Formula & Symmetry & Case & Theory & Remark & Result & experimental value \\
\hline
cubic GaMn$_{3}$N & Pm-3m & no spin & PBE & - & V/N 10.6 Å^3/atom & GaMn3N (Pm-3m): volume 11.85 Å³/atom (diffraction) \\
Al & - & - & PW91 & - & bulk modulus B$_{0}$ 75 GPa & bulk modulus 70 GPa \\
PbGe7 & Pmm2 & - & GFN1-xTB (tight binding) & - & wavenumber of the lowest-lying optical phonon at the Brillouin zone centre (negative if imaginary) 31.72 cm⁻¹ & - \\
monoclinic BaMn$_{4}$O$_{7}$Sc & C2 & - & PBE+U & - & V/N 13.9 Å^3/atom & - \\
cubic Mg$_{2}$O$_{6}$SnZr & Fm-3m & - & MACE-MPA-0 (machine-learned potential) & without LO-TO splitting & ω$_{max}$(Γ) 872 cm⁻¹ & - \\
hexagonal Ge$_{3}$Sb$_{4}$ & P6$_{3}$/m & - & PET-OMat-S (machine-learned potential) & - & V/N 34.1 Å^3/atom & - \\
monoclinic Si & C2/m & at 10 GPa & LAK & - & density of electronic states g(E) within roughly 0.4 eV on either side of the Fermi level 0.322 states/eV per atom; ΔH relative to Pm-3m -22.11 meV atom⁻¹ & - \\
hexagonal CaCdIn$_{10}$ & P6/mmm & - & PET-OMAD-S (machine-learned potential) & without LO-TO splitting & ω$_{max}$(Γ) 188 cm⁻¹ & - \\
WMoTe4 & Pm & - & LDA & - & density of electronic states g(E) within roughly 0.4 eV on either side of the Fermi level 0.341 states/eV per atom & - \\
ZrPtSe4 & P-3m1 & - & GFN1-xTB (tight binding) & doubtful: it relaxed to a cell whose proportions differ from the given one's by over 8% & density of electronic states g(E) within roughly 0.2 eV on either side of the Fermi level 0.369 states/eV per atom; C$_{11}$ 107.5 GPa; C$_{12}$ 46.65 GPa; C$_{13}$ 40.82 GPa; C$_{33}$ 72.98 GPa; C$_{44}$ -13.05 GPa & - \\
tetragonal LiMg$_{6}$MnO$_{8}$ & P4/mmm & - & rev-vdW-DF2 & - & magnetic moment per atom 0.25 μ_B/atom & - \\
trigonal CdCu$_{2}$O$_{3}$ & P3m1 & -1.6% biaxial strain in the (0001) plane & PBEsol & - & V/N 12.4 Å^3/atom & - \\
Na2Sb2TeSe3 & Pm & -3% biaxial strain in the (001) plane, other dimensions held & mBJ & - & calculated direct gap E$_{g}$,dir 1.500 eV & - \\
tetragonal Ba$_{2}$Hf$_{3}$O$_{9}$Sr & P4/mmm & - & MACE-MPA-0 (machine-learned potential) & - & bulk modulus B$_{0}$ 161 GPa & - \\
tetragonal GeHf$_{2}$ & I4/mcm & -2% biaxial strain in the (001) plane & MACE-MPA-0 (machine-learned potential) & - & elastic strain energy 13.90 meV atom⁻¹; direction-averaged in-plane stress σ$_{ip}$ (positive for tension) -5.821 GPa & - \\
MgCdHgSe3 & P3m1 & - & r2SCAN & without LO-TO splitting & ω$_{max}$(Γ) 288 cm⁻¹ & - \\